Computed values

GaAl5PAs5 (P3m1) by revPBE+D3 -> average DOS within approximately ±0.4 eV of the Fermi level 0.273 states/eV per atom
LaLiTe2O8 (I-4, tetragonal) by SevenNet-0 (machine-learned potential) (remark: without LO-TO splitting) -> maximum zone-center phonon frequency (no LO-TO splitting) 721 1/cm
ordered Ga0.4Al0.6P0.8As0.2 (R3m, rhombohedral) by DFT (PBEsol) -> c13 42.49 GPa, c33 163.4 GPa, c44 41.01 GPa, polycrystalline Poisson's ratio ν (Hill average) 0.262, estimated Vickers hardness (empirical correlation) 7.056 GPa, polycrystalline longitudinal sound velocity 6.582 km s⁻¹
B2 YMg (Pm-3m, cubic) by DFT-LDA (remark: without LO-TO splitting) -> maximum zone-center phonon frequency (no LO-TO splitting) 233 1/cm
vacancy-ordered double perovskite PdCs2I6, under uniaxial strain of +2% in the [110] direction by DFT (PBEsol) -> energy relative to the unstrained structure 0.445 meV atom⁻¹, uniaxial stress (+ tensile, − compressive) 0.221 GPa
ordered Mg0.25Zn0.75O (P3m1, trigonal), -1% (0001) biaxial strain by PET-OMAD-S (machine-learned potential) -> energy relative to the unstrained structure 1.637 meV atom⁻¹, ⟨σ_∥⟩ (tension positive) -2.212 GPa
NiCoSi4 (P4/mmm, tetragonal), under uniaxial strain of -1% in the [001] direction by DFT (PBE) -> mean atomic volume 13 Å³/atom
ordered Ge0.5Si0.5C (P-6m2, hexagonal) by rev-vdW-DF2 -> lowest ω_opt(Γ) (< 0 if imaginary) 46.16 1/cm
ordered Mg0.6Zn0.4O (R-3m, rhombohedral), [0001] axis strained by +3%, remaining dimensions unchanged by DFT (PBE) -> harmonic mean of the directional hole effective masses 1.195 m₀, energy relative to the unstrained structure 8.066 meV atom⁻¹, uniaxial stress (+ tensile, − compressive) 8.990 GPa
ordered In0.375Ga0.375Al0.25N (Cm, monoclinic), -1.5% (100) biaxial strain by DFT (PBE) -> calculated bandgap 0.7 eV
InP (P63/mmc) by DFT-LDA -> mean atomic volume 20 Å³/atom; vs experiment: InP (F-43m): volume = 25.41 Å³/atom (diffraction)
dolomite-type SrB2SnO6 by HSE06@PBE -> calculated bandgap 5.4 eV
AlBN2 (P-4m2, tetragonal), (001) plane strained biaxially by -3.6%, remaining dimensions unchanged by DFT-LDA -> static relative permittivity 9
tungsten dinitride (WN2) (Fd-3m, cubic), [001] axis strained by +4.5%, remaining dimensions unchanged by DFT (PBE) (remark: without LO-TO splitting) -> maximum zone-center phonon frequency (no LO-TO splitting) 1128 1/cm
CsKHCl (P4mm) by HSE06@PBE -> calculated bandgap 3.9 eV
ordered W0.5Mo0.5Se3 (P4/mmm, tetragonal), P = 4 GPa by LAK (remark: doubtful) -> average DOS within approximately ±0.2 eV of the Fermi level 0.600 states/eV per atom
FeCoNiPt (P4/mmm) by DFT (PBEsol) -> E_form -0.1 eV atom⁻¹
ordered In0.5Ga0.5P (P-4m2, tetragonal), in the InAlP2 lattice by DFT (PBEsol) -> calculated bandgap 0.9 eV; vs experiment: unstrained In0.5Ga0.5P (phase not stated): band gap = 1.8 eV
ordered Sn0.5Si0.5O2 (P21, monoclinic) by DFT (PBE) -> conduction-band effective mass 0.54 m₀
ordered GeS0.25Se0.75 (Pm, monoclinic), P = 6 GPa by r2SCAN+rVV10 -> calculated E_g^dir 0.859 eV
ZrSiC2 (P3m1, trigonal) by DFT-LDA (remark: without LO-TO splitting) -> maximum zone-center phonon frequency (no LO-TO splitting) 861 1/cm
zinc blende gallium arsenide (F-43m, cubic) by PET-OMAD-S (machine-learned potential) -> G_H 37.59 GPa, E_VRH 94.24 GPa, c11 97.18 GPa, c12 46.98 GPa, c44 49.28 GPa; vs experiment: shear modulus = 46.6 GPa, Young's modulus = 117 GPa, C11 = 118.8 GPa (single crystal, 293 K, ultrasonic), C12 = 53.4 GPa (cubic, 298 K), C44 = 59.8 GPa (300 K)
GaSe, sheet, +2% biaxial strain in its plane by DFT (PBEsol) -> energy relative to the unstrained structure 6.294 meV atom⁻¹, avg. in-plane σ_2D (tension > 0) 1.719 N/m
ordered Bi2S1.5Te1.5, two-dimensional (2D) nanosheet, in-plane uniaxial ε = +1%, ⊥ shortest lattice translation by DFT (PBE) (remark: doubtful) -> electron affinity 4.3 eV
InScYN3 (P-3m1, trigonal), (0001) plane strained biaxially by +3%, remaining dimensions unchanged by DFT (PBE) -> harmonic mean of the directional hole effective masses 0.591 m₀, ⟨σ_∥⟩ (tension positive) 11.13 GPa
gamma-lithium orthovanadate, under uniaxial strain of +3% in the [001] direction by PET-OMAD-S+D3(BJ) (machine-learned potential) -> mean atomic volume 10 Å³/atom; vs experiment: unstrained Li3VO4 (Pmn21): volume = 10.65 Å³/atom (diffraction)
G-phase Co16Ta6Si7 by DFT (PBE) -> E_form -0.6 eV atom⁻¹
Co3Ta (Pm-3m, cubic), in the TaRu3 lattice by DFT (PBE) -> average DOS within approximately ±0.2 eV of the Fermi level 1.034 states/eV per atom, average v_F 1.952 10⁵ m/s, degree of spin polarisation around E_F -91.60 %, G_H 50.55 GPa, E_VRH 125.4 GPa, c11 115.4 GPa
SnPbS2 (P-1, triclinic) by rev-vdW-DF2 -> E_form -0.6 eV atom⁻¹
NiSn3P4 (I-42m) by MACE-MPA-0 (machine-learned potential) -> c44 19.06 GPa
ordered Sr0.5Ca0.5SnO3 (P4/mmm, tetragonal) by LDA+U -> mean atomic volume 13 Å³/atom
FeCo (Cmmm, orthorhombic), under uniaxial strain of +1% in the [001] direction by DFT (PBE) -> average DOS within approximately ±0.2 eV of the Fermi level 0.862 states/eV per atom, average v_F 3.597 10⁵ m/s, degree of spin polarisation around E_F -61.06 %, largest atomic spin magnetic moment 2.530 Bohr magnetons; vs experiment: unstrained Fe0.5Co0.5 (B2, Pm-3m): ordered moment = 3 μB (for Fe, ordered alloy, approximate value, polarised neutron diffraction)